First-principles data

Formula  Symmetry  System  Theory  Result  experiment
Ta₂AlC  P6₃/mmc, #194  pressure: 15 GPa  HSEsol  N(E) within ~0.2 eV of EF 0.239 states/eV per atom  -
LaLuAu₂O₆  R32, #155  -  SevenNet-l3i5 (machine-learned potential)  E_f -1.58 eV per atom  -
Cu₃BiO₄  I4̄2m, #121  -  r²SCAN  total magnetic moment per atom 0.12 Bohr magnetons per atom  -
ordered Cs₂SrCl₂I₀.₅Br₁.₅  Amm2, #38  -  HSE06  CBM effective mass 0.38 m_e  -
Fe3Ge  Pm-3m  +3% biaxial strain in the (001) plane, other dimensions held  r²SCAN  total magnetic moment per atom 1.99 Bohr magnetons per atom  unstrained Fe3Ge (Pm-3m): net moment = 1.65 μB/atom (by magnetisation measurements)
ordered ScCo₂Sn₀.₅Ge₀.₅  P4/nmm, #129  -  r²SCAN  bulk modulus 152 GPa  -
LiAlW2O8  P-3m1  -  AM05  volume per atom 13.1 A^3/atom  -
LiAs3O8  C2/m  -  HSE06  calculated band gap Eg 3.17 eV  -